{"compound": "WSiC2", "space_group": "P3m1", "method": "PET-MAD-S 1.6 (machine-learned potential)", "compression modulus [GPa]": 235}
{"compound": "wurtzite aluminum nitride", "method": "SevenNet-0+D3(BJ) (machine-learned potential)", "formation energy [eV atom⁻¹]": -1.5, "measured": "formation enthalpy -318 kJ/mol, or -1.65 eV/atom (298 K, Kubaschewski thermochemical tables)"}
{"compound": "orthorhombic platinum silicide", "space_group": "Pnma", "system": "(001) slab, 6.0 Å thin film", "method": "WC", "electron work function [eV]": 4.7, "measured": "PtSi (Pnma): work function 5.4 eV (300 K)"}
{"compound": "V2LuYO8", "space_group": "I-4m2", "system": "(100) slab, 3.6 Å thin film", "method": "PET-MAD-S 1.6+D3(BJ) (machine-learned potential)", "surface energy γ [J/m²]": 0.9}
{"compound": "La2Sb", "space_group": "I4/mmm", "system": "(100) slab, 9.3 Å thin film", "method": "DFT (PBE)", "surface energy γ [J/m²]": 0.8}
{"compound": "A-type lanthanum oxide", "system": "neutral lanthanum vacancy (V_La), simulation box of 30 atoms", "method": "DFT (PBEsol)", "computed widest band gap in the vicinity of the Fermi level [eV]": 3.901, "computed HOMO-LUMO gap [eV]": 0.000, "measured": "undoped La2O3 (P-3m1): band gap 6.0 eV (approximate)"}
{"compound": "RuMo", "space_group": "P-6m2", "system": "(11-20) slab, 8.2 Å thin film", "method": "DFT (PBEsol)", "DOS within ~0.2 eV of E_F [states/eV per atom]": 0.957}
{"compound": "rock-salt aluminum arsenide", "space_group": "Fm-3m", "system": "substitutional silicon impurity at the arsenic site (Si_As), 1 out of 27", "method": "r2SCAN meta-GGA", "remark": "doubtful", "substitution energy E_sub [eV]": 1.5}
{"compound": "GaAl4PAs4", "space_group": "R3m", "system": "(11-20) surface, 6.0 Å film", "method": "PBEsol+D3(BJ)-ATM", "electron affinity χ [eV]": 5.1}
{"compound": "polar orthorhombic zirconia", "system": "(100) slab, 7.9 Å thin film", "method": "DFT (PBE)", "electron affinity χ [eV]": 3.8, "measured": "ZrO2 (phase not stated): electron affinity 2.07 eV"}
{"compound": "Ga3InAs2Sb2", "space_group": "Cm", "method": "SevenNet-0 (machine-learned potential)", "compression modulus [GPa]": 43}
{"compound": "ordered ZnS0.5Se0.5", "space_group": "P3m1", "system": "ε_biaxial = +1%, strain plane (0001)", "method": "r2SCAN+rVV10", "computed widest band gap in the vicinity of the Fermi level [eV]": 2.030, "computed HOMO-LUMO gap [eV]": 2.030}
{"compound": "GaInAsSb", "space_group": "R3m", "system": "(11-20) slab, 8.6 Å thin film", "method": "DFT (PBEsol)", "computed energy band gap [eV]": 0.8}
{"compound": "YFe2Si2", "space_group": "I4/mmm", "method": "DFT (PBEsol)", "DOS within ~0.2 eV of E_F [states/eV per atom]": 0.937}
{"compound": "Hf2P3I3", "space_group": "Pm", "system": "two-dimensional structure, 2 monolayers", "method": "PBE+D3(BJ)", "remark": "doubtful: differences from other cells or methods may come from unequal k-meshes, smearings or other settings", "DOS within ~0.2 eV of E_F [states/eV per atom]": 0.214}
{"compound": "TiVGe2", "space_group": "Imm2", "method": "PET-MAD-S 1.6 (machine-learned potential)", "remark": "doubtful: it relaxed to a cell whose proportions differ from the given one's by over 8%", "compression modulus [GPa]": 125}
{"compound": "Mg2Zn2SiGeS8", "space_group": "C2/m", "system": "neutral S vacancy (next to 1 Mg, 1 Si and 2 Zn), 28-atom cell, from the pure elements", "method": "r2SCAN meta-GGA", "E_form [eV]": 1.6}
{"compound": "gold", "system": "thin film exposing the (111) face, ≈9-Å-thick layer", "method": "DFT (PBE)", "cell parameter a [Å]": 4.665, "nearest-neighbor distance averaged over all atoms [Å]": 2.765, "thickness t measured between outermost atomic centres [Å]": 6.965}
{"compound": "Ta2Si", "space_group": "I4/mcm", "system": "(101) surface, 5.8 Å film", "method": "DFT (PBEsol)", "DOS within ~0.2 eV of E_F [states/eV per atom]": 0.865}
{"compound": "WNbSe4", "system": "two-dimensional structure", "method": "r2SCAN meta-GGA", "electron work function [eV]": 5.5}
{"compound": "MnAs2O6", "space_group": "P-31m", "method": "DFT (PBEsol)", "computed HOMO-LUMO gap [eV]": 0.215}
{"compound": "Cu", "space_group": "Fm-3m", "system": "(001) surface, 5.5 Å film", "method": "EAM (force field)", "surface energy γ [J/m²]": 1.3, "measured": "Cu (Fm-3m): mean surface energy 1.65 J/m² (solid-vapour)"}
{"compound": "HfNbS4", "space_group": "P-3m1", "system": "Ta substituting for Nb, 1 in 4", "method": "DFT-LDA", "DOS within ~0.4 eV of E_F [states/eV per atom]": 0.336}
{"compound": "PdTeSe", "space_group": "P3m1", "system": "(11-20) slab, 3.9 Å thin film", "method": "DFT (PBEsol)", "ionization energy [eV]": 4.3}